Calculated properties

Experiment gives MnCO3 (R-3c) a = 4.768, c = 15.635 Å (calcite-type, crystal structure refinement from earlier work). According to DFT (LDA), rhodochrosite (manganese carbonate) has a unit cell dimension a of 4.683 Å and a c of 14.969 Å.
Experiment gives MoSe2 (P63/mmc) a static permittivity of 17.8 (2H, in the basal plane, infrared reflectivity). According to B3LYP, 2H-molybdenum diselenide (remark: it relaxed far from the starting structure) has an εs of 8.3.